Computed values

According to DFT (r2SCAN), CaB$_{2}$HfO$_{6}$ in R$\bar{3}$c, No. 167 has a cell volume per atom of 11.3 Å³ per atom.
At the hybrid DFT (HSE06) level, BaMnGa$_{2}$Ge in P4/mmm, No. 123 ((100) in-plane biaxial strain of +2.4%) shows a cell volume per atom of 21.4 Å³ per atom.
At the DFT (r2SCAN) level, LiTiNO in P$\bar{6}$m2, No. 187 shows a cell volume per atom of 10.0 Å³ per atom.
At the r2SCAN+rVV10 level, silver tungsten sulfide in I$\bar{4}$2m, No. 121 shows a cell volume per atom of 24.0 Å³ per atom.
At the DFT (r2SCAN) level, Al4GaNPAs3 in Cm shows a cell volume per atom of 19.5 Å³ per atom.
At the DFT (PBEsol) level, Sr$_{2}$Mg$_{2}$HfScPt$_{4}$ in C222, No. 21 shows a cell volume per atom of 22.0 Å³ per atom.
At the hybrid DFT (HSE06) level, InSnSb in P3m1, No. 156 shows a cell volume per atom of 29.5 Å³ per atom.
At the DFT (r2SCAN) level, germania in Pnma, No. 62 shows a cell volume per atom of 10.1 Å³ per atom. When GeO2 (P42/mnm) is measured, the volume is 9.26 Å³/atom (diffraction).
At the DFT (r2SCAN) level, Cs$_{2}$K$_{2}$BeBi$_{2}$ in R$\bar{3}$m, No. 166 shows a cell volume per atom of 48.3 Å³ per atom.
At the hybrid DFT (HSE06) level, Cu2MnGeSe3Te in Cm shows a cell volume per atom of 24.1 Å³ per atom.
At the DFT (r2SCAN) level, chalcopyrite silver indium telluride ((100) in-plane biaxial strain of -1.6%) shows a cell volume per atom of 33.7 Å³ per atom. In experiments on unstrained AgInTe2 (I-42d), the volume is 33.02 Å³/atom (diffraction).
At the DFT (PBEsol) level, BeCdZn2Te4 in Cm shows a cell volume per atom of 27.8 Å³ per atom.
According to DFT (PBEsol), CaRuN in P4$_{2}$/mmc, No. 131 has a cell volume per atom of 15.4 Å³ per atom.
At the DFT (PBEsol) level, tetragonal yttrium niobate in I4$_{1}$/a, No. 88 shows a cell volume per atom of 12.1 Å³ per atom. Experiment gives YNbO4 (C2/c) a volume of 12.22 Å³/atom (diffraction).
At the PBEsol+D3(BJ) level, In$_{2}$AlP$_{3}$ in P3m1, No. 156 shows a cell volume per atom of 23.4 Å³ per atom.
At the DFT (PBEsol) level, Fe$_{5}$Ni$_{3}$ in R32, No. 155 shows a cell volume per atom of 11.2 Å³ per atom.
According to DFT (PBEsol), potassium peroxydicarbonate in R$\bar{3}$c, No. 167 has a cell volume per atom of 17.5 Å³ per atom. In the lab, KCO3 (P21/c) shows a volume of 15.33 Å³/atom (diffraction).
At the DFT (PBEsol) level, CaMg$_{5}$Bi$_{4}$ in P$\bar{3}$m1, No. 164 shows a cell volume per atom of 28.5 Å³ per atom.
At the DFT (r2SCAN) level, Ta$_{3}$As in Pm$\bar{3}$n, No. 223 shows a cell volume per atom of 16.9 Å³ per atom. When Ta3As (C2/c) is measured, the volume is 17.00 Å³/atom (diffraction).
At the PET-OMAD-S (machine-learned potential) level, AlB$_{3}$P$_{4}$ in Cm, No. 8 shows a cell volume per atom of 13.6 Å³ per atom.
At the PET-MAD-S 1.6 (machine-learned potential) level, BaMg$_{4}$Pb$_{2}$Si in P4/mmm, No. 123 shows a cell volume per atom of 27.2 Å³ per atom.
At the DFT (PBEsol) level, GdRbS$_{2}$ in R$\bar{3}$m, No. 166 shows a cell volume per atom of 27.0 Å³ per atom. Experiment gives GdRbS2 (R-3m) a volume of 27.92 Å³/atom (293 K, diffraction).
At the PET-OMat-S (machine-learned potential) level, ordered In$_{0.5}$Al$_{0.5}$Au in P4/mmm, No. 123 shows a cell volume per atom of 19.2 Å³ per atom.
According to DFT (LDA), Ir$_{2}$ZnGa in Fm$\bar{3}$m, No. 225 has a cell volume per atom of 13.3 Å³ per atom.